## Hf2Sn2S7Se (Cm)
SevenNet-l3i5 (machine-learned potential) results
formation energy: -0.94 eV per atom

## Ti2Si3C5 (R3m), -2.4% biaxial strain in the (0001) plane
DFT-r2SCAN results
remark: doubtful
mean electron effective mass: 0.75 electron masses

## bismuth arsenide Bi3As5 (R3m)
MACE-MPA-0 (machine-learned potential) results
remark: doubtful: it relaxed to a cell whose proportions differ from the given one's by over 8%
elastic constant C44: 14.16 GPa
Poisson's ratio (Hill average): 0.349
longitudinal speed of sound in a polycrystal: 2.804 km/s
transverse speed of sound in a polycrystal: 1.349 km/s
elastic Debye temperature: 148.5 K

## In2GaAlN4 (Cm)
DFT-PBE results
theoretical smallest direct gap: 0.731 eV

## fluorite-type CoSi2 (Fm-3m), -3% biaxial strain in the (001) plane
vdW-DF results
lowest optical phonon at the zone centre (negative if imaginary): 284.1 cm⁻¹

## ordered RuCl0.5Br2.5 (Amm2), -1.5% uniaxial strain along [100], other dimensions held
DFT-PBE results
theoretical band gap: 0.00 eV

## copper iron tin selenide Cu2FeSnSe4 (I-42m)
DFT-PBEsol results
remark: not the ground state
net magnetic moment: 0.45 μB per atom

## Li4SbTaO6 (C2)
DFT-PBE results
remark: doubtful
mean electron effective mass: 2.36 electron masses

## scandium aluminum nitride Sc2AlN3 (Immm), +6.75% shear strain between [001] and [100]
DFT-HSE06 results
theoretical band gap: 1.52 eV

## molybdenum chromium carbide MoCrC2 (P-3m1)
DFT-PBEsol results
formation energy: -0.02 eV per atom

## SnGeSSe, sheet, +2% uniaxial strain along a shortest lattice vector
PET-OMat-S (machine-learned potential) results
energy relative to the unstrained cell: 0.987 meV/atom
uniaxial stress, positive in tension: 0.679 N/m

## Ge
DFT-r2SCAN results
bulk modulus: 71 GPa
experiment: bulk modulus 76.8 GPa

## HfSSe (R3m)
DFT (LDA) results
remark: doubtful: the gap is so narrow that the bands may be crossed or inverted
theoretical band gap: 0.13 eV

## platinum sulfide PtS2 (P-3m1), +2% biaxial strain in the (0001) plane, other dimensions held
MACE-MPA-0+D3(BJ) (machine-learned potential) results
remark: doubtful: it relaxed to a cell whose proportions differ from the given one's by over 8%; without LO-TO splitting
highest zone-center phonon frequency: 313 cm⁻¹
experiment: PtS2 (P-3m1): highest zone-centre phonon 343 cm⁻¹ (film, Raman)

## Sn2Ge2SeTe3 (Pm), +0.5% biaxial strain in the (001) plane
PBE0@PBE results
theoretical smallest direct gap: 1.518 eV

## ordered Sn0.5Ge0.25Si0.25 (Pmm2), -0.5% uniaxial strain along [001]
MACE-MPA-0 (machine-learned potential) results
volume: 28.0 Å³ per atom